Within HSE06+D3, Br2Pt2S (I-4m2) is found to have a theoretical band gap of 0.0 eV.
Within DFT (r2SCAN), AlCl3IK (Pnma) is found to have a theoretical band gap of 4.9 eV.
Within r²SCANh, Li2SO4 (I-42m) is found to have a theoretical band gap of 7.8 eV.
CsF5Sn (P4/mmm) was studied in r²SCAN+rVV10, where its theoretical band gap equals 5.6 eV.
Cs2GeI6Sn (I4/m) was studied in hybrid DFT (HSE06), where its theoretical band gap equals 0.7 eV. Experiment gives Cs2GeI6Sn (alloy, R3m) a band gap of 1.5 eV (film, optical absorption).
Al8CaCu4 (I4/mmm) was studied in DFT (r2SCAN), where its theoretical band gap equals 0.0 eV.
BaK2MnS4 (I-42m) was studied in DFT-PBE, where its theoretical band gap equals 0.2 eV.
BaS6Th (Pm-3) was studied in hybrid DFT (HSE06), where its theoretical band gap equals 1.7 eV.
AsNa2Rb (Fm-3m) was studied in hybrid DFT (HSE06), where its theoretical band gap equals 1.1 eV.
INZr (Amm2) was studied in r²SCAN+rVV10, where its theoretical band gap equals 1.8 eV.
Within hybrid DFT (HSE06), LiNdGeO4 (Pbcn) (remark: 4f levels left out) is found to have a theoretical band gap of 6.2 eV.
IIrTe (P21/m) was studied in hybrid DFT (HSE06), where its theoretical band gap equals 1.4 eV.